DFT results

Q: What does DFT-LDA give for monoclinic Ga3Al2P5 (space group Cm) (-1% strain applied along the [100] axis)?
A: The atomic volume is 19.7 A^3/atom.

Task: estimate the GGA-PBEsol result for orthorhombic Pb3CdSeTe3 (space group Amm2) (under +1.2% shear between [010] and [100]).
Answer: directional harmonic mean hole mass ⟨1/mh*⟩⁻¹ 0.092 m₀, energy relative to the unstrained structure 0.193 meV per atom and stress in shear 0.158 GPa

Q: What does GGA-PBE give for tetragonal Ga3As2Sb (space group I-4m2) (remark: doubtful)?
A: The modulus of rigidity (Hill average) is 33.03 GPa, the Young's modulus E in the Hill approximation is 82.76 GPa, the stiffness matrix element C11 is 102.6 GPa, the stiffness matrix element C12 is 25.74 GPa, the stiffness matrix element C13 is 39.12 GPa and the stiffness matrix element C33 is 88.88 GPa.

Task: estimate the DFT-LDA result for a sheet of GeS (+1.6% uniaxial strain in its plane, at right angles to a shortest lattice vector, other dimensions held).
Answer: ionization potential (IP) 5.12 eV

Q: What does HSE06@PBE give for tetragonal LiOH (space group P4/nmm) (+0.75% strain applied along the [100] axis)?
A: The theoretical lowest direct band-gap energy E_dir is 6.126 eV.

Task: estimate the r²SCAN+rVV10 result for Fe3InO6 (space group R3) (on the lattice of Fe3GaO6).
Answer: total magnetic moment per atom 0.50 Bohr magnetons per atom

Task: estimate the GGA-PBEsol result for beta-Sn3N4 ((0001) biaxial strain, ε∥ = +3%, ε⊥ = 0).
Answer: softest optical mode frequency at q = 0 (negative if unstable) 56.73 cm^-1

Q: What does PET-MAD-S 1.6 (machine-learned potential) give for monoclinic SiGe2N4 (space group P2_1/m) (under +3% shear between [001] and [010])?
A: The energy relative to the unstrained structure is 2.713 meV per atom and the stress in shear is 2.496 GPa.

Q: What does GGA-PBEsol give for monoclinic CoTiNi2Ge4 (space group Pm)?
A: The crystal density is 7.603 g/cc, the average distance from each atom to its closest neighbor is 2.380 Å, the lattice parameter a is 5.454 Å, the lattice parameter b is 3.585 Å, the length of lattice vector c is 5.749 Å and the β (conventional cell) is 90.85 deg.

Q: What does EAM (force field) give for rhombohedral PtNi4 (space group R-3m) (under biaxial strain of -1% in the (0001) plane)?
A: The atomic volume is 11.5 A^3/atom.

Q: What does EAM (force field) give for tetragonal TiCoAgAl (space group P4mm) (under biaxial strain of -3.6% in the (001) plane) (remark: doubtful: it relaxed to a cell whose proportions differ from the given one's by over 8%; without LO-TO splitting)?
A: The highest phonon wavenumber at q = 0 (without LO–TO splitting) is 281 cm^-1.

Q: What does GGA-PBEsol give for Cu3Au-type VPt3?
A: The density of states within about 0.2 eV of the Fermi energy is 1.070 states/eV per atom, the average Fermi velocity is 2.685 10⁵ m/s, the spin polarisation near the Fermi level is 72.82 % and the maximum spin magnetic moment on a single atom is 1.363 μB.
In experiments on VPt3 (phase not stated), the ordered moment is 1 μB (for V, 1.7 K, atomically ordered).

Q: What does SevenNet-l3i5 (machine-learned potential) give for InBiS2 (space group P-6m2)?
A: The atomic volume is 31.4 A^3/atom.

Task: estimate the GGA-PBE result for rhombohedral AlIn2GaO6 (space group R3).
Answer: theoretical lowest direct band-gap energy E_dir 1.962 eV

Q: What does r²SCAN+D3(BJ) give for BiSb3Se3Te3 (space group R3m) (-2.25% biaxial strain in the (001) plane)?
A: The lattice parameter a is 4.084 Å, the length of lattice vector c is 61.57 Å, the crystal density is 6.688 g/cc, the average distance from each atom to its closest neighbor is 2.937 Å, the minimum distance from Bi to its nearest neighbors is 3.004 Å and the d_max from Bi to its first coordination shell is 3.064 Å.

Q: What does HSE06@PBE give for trigonal Mo2SeTe3 (space group P-3m1) (P-3m1-type order, 5% pairs of dissimilar atoms)?
A: The theoretical energy band gap is 0.64 eV.

Q: What does rSCAN give for hexagonal CaAgAs (space group P6_3/mmc) (in the CaAuAs lattice) (remark: doubtful: the gap is so narrow that the bands may be crossed or inverted)?
A: The theoretical energy band gap is 0.12 eV.

Task: estimate the GGA-PBEsol result for orthorhombic SnSiO4 (space group Cmmm) (under +6.75% shear between [100] and [010]).
Answer: softest optical mode frequency at q = 0 (negative if unstable) 157.3 cm^-1

Task: estimate the GGA-PBEsol result for trigonal Al4PAs2Sb (space group P3m1) (in the Ga4PAs2Sb lattice).
Answer: ΘD (elastic) 364.7 K

Task: estimate the DFT-LDA result for rhombohedral GeGa2Te4 (space group R-3m).
Answer: atomic volume 25.5 A^3/atom

Q: What does GGA-PBEsol give for TaNb3 (space group Fm-3m)?
A: The crystal density is 10.89 g/cc, the average distance from each atom to its closest neighbor is 2.834 Å, the lattice parameter a is 6.545 Å and the average Nb-site bond length (8 nearest neighbors) is 2.834 Å.

Task: estimate the GGA-PBEsol result for rhombohedral In5PAs3Sb (space group R3m).
Answer: bulk elastic modulus 54 GPa

Task: estimate the r²SCAN result for cubic BaTiO3 (space group Pm-3m) (remark: doubtful: it includes the strain energy of another functional's geometry).
Answer: heat of formation -3.36 eV/atom
When BaTiO3 (P4mm) is measured, the formation enthalpy is -1660 kJ/mol (298 K, Barin's thermochemical tables).

Task: estimate the GGA-PBEsol result for KSnF3 (space group Pm-3m) (remark: doubtful).
Answer: electron effective mass 0.39 m₀

Task: estimate the GGA-PBE result for tetragonal NbZrAlN3 (space group I4mm).
Answer: crystal density 6.587 g/cc, average distance from each atom to its closest neighbor 2.091 Å, lattice parameter a 3.100 Å, length of lattice vector c 13.28 Å and average Al-site bond length (6 nearest neighbors) 2.123 Å

Task: estimate the HSE06@PBE result for hexagonal KSrCO3F (space group P-6m2) ((0001) biaxial strain, ε∥ = +2%, ε⊥ = 0).
Answer: theoretical lowest direct band-gap energy E_dir 5.723 eV
In experiments on unstrained KSrCO3F (P-6m2), the optical gap is 6.36 eV (single crystal, UV transmission cut-off wavelength).

Q: What does SCAN give for rock-salt ScN (space group Fm-3m) (-1.5% biaxial strain in the (001) plane)?
A: The atomic volume is 11.1 A^3/atom.
When unstrained ScN (Fm-3m) is measured, the volume is 11.46 Å³/atom (diffraction).

Task: estimate the GGA-PBE result for delta-TaN (remark: doubtful).
Answer: average Fermi velocity 9.413 10⁵ m/s, stiffness matrix element C11 708.1 GPa, polycrystalline Poisson's ratio ν (Hill average) 0.345 and longitudinal acoustic velocity (polycrystalline average) 5.685 km s⁻¹

Q: What does GW (G0W0 from PBE) give for BN (space group P-6m2)?
A: The theoretical energy band gap is 5.79 eV.
When it is measured, the optical gap is 6.04 eV (deep-UV cryogenic micro-photoluminescence of the exciton).

Task: estimate the DFT-LDA result for orthorhombic Nb2O5 (space group Pbam) (+1% strain applied along the [010] axis).
Answer: electron effective mass 1.01 m₀
When Nb2O5 (α) is measured, the electron mass is 4 m_e (oxygen-deficient, n-type, Seebeck effect).

Task: estimate the GGA-PBE result for monoclinic In4AlGa3P6As2 (space group Pm) (under biaxial strain of -1.6% in the (001) plane).
Answer: d_max from Ga to its first coordination shell 2.443 Å and ε⊥ (normal to the (001) plane) 0.804 %

Q: What does MACE-MPA-0 (machine-learned potential) give for trigonal FeRhNi2 (space group P3m1) (remark: without LO-TO splitting)?
A: The highest phonon wavenumber at q = 0 (without LO–TO splitting) is 265 cm^-1.